Calculated properties

Compound & Space group & System & Method & Remark & Result & experiment \\
\hline
hexagonal C2 Nb1 Si1 & P6$_3$mc & - & revPBE & - & volume 12.6 Å³ per atom & - \\
monoclinic ordered Sn$_{0.25}$Ge$_{0.75}$Te & Cm & -1.5% biaxial strain in the (001) plane & DFT (r2SCAN) & - & electron effective mass 0.20 electron masses & - \\
trigonal Ba1 Ca1 Mg1 O8 Sn2 Sr1 & P3m1 & - & HSE06@PBE & - & calculated band gap 3.67 eV & - \\
tetragonal ordered AuI$_{0.5}$Br$_{0.5}$ & I4$_1$md & - & PBEsol+D3(BJ) & - & electron effective mass 0.50 electron masses & - \\
monoclinic Hf1 O8 Sn1 Ti2 & P2 & - & DFT-PBE & - & volume 13.1 Å³ per atom & - \\
3R-ScAgO$_2$ & - & - & DFT-PBEsol & - & lowest optical phonon at the zone centre (negative if imaginary) 95.87 cm⁻¹; mean electronic relative permittivity 6.084; long-wavelength refractive index (mean over directions) 2.466; birefringence (extraordinary less ordinary index) -0.129 & - \\
trigonal ordered In$_{0.5}$Ga$_{0.5}$N & P3m1 & -0.5% uniaxial strain along [11-20] & DFT-PBEsol & without LO-TO splitting & highest zone-center phonon 647 cm⁻¹ & - \\
K4MoCO6 & C2 & - & DFT-PBEsol & - & density 2.994 g/cm³; mean distance to the nearest neighbour 1.914 Å; lattice constant a 12.00 Å; lattice constant b 5.974 Å; lattice constant c 6.623 Å; β of the conventional cell 122.7 ° & - \\
Mo1 Re1 S2 Se2 & - & two-dimensional (2D) nanosheet, +4.5% uniaxial strain in its plane, at right angles to a shortest lattice vector, other dimensions held & PBE+SOC & - & calculated band gap 0.00 eV & - \\
B2 CoFe & Pm-3m & at 10 GPa & EAM (force field) & - & volume 10.8 Å³ per atom & CoFe (Pm-3m) at ambient pressure: volume = 11.66 Å³/atom (diffraction) \\
trigonal Hg1 Pb5 S3 Te3 & P3m1 & - & MS2 & doubtful: the gap is so narrow that the bands may be inverted & hole mass (harmonic mean over directions) 0.704 m_e & - \\
orthorhombic C1 Ge3 Si4 & Amm2 & +1.5% uniaxial strain along [100] & PET-OMAD-S (machine-learned potential) & - & volume 18.2 Å³ per atom & - \\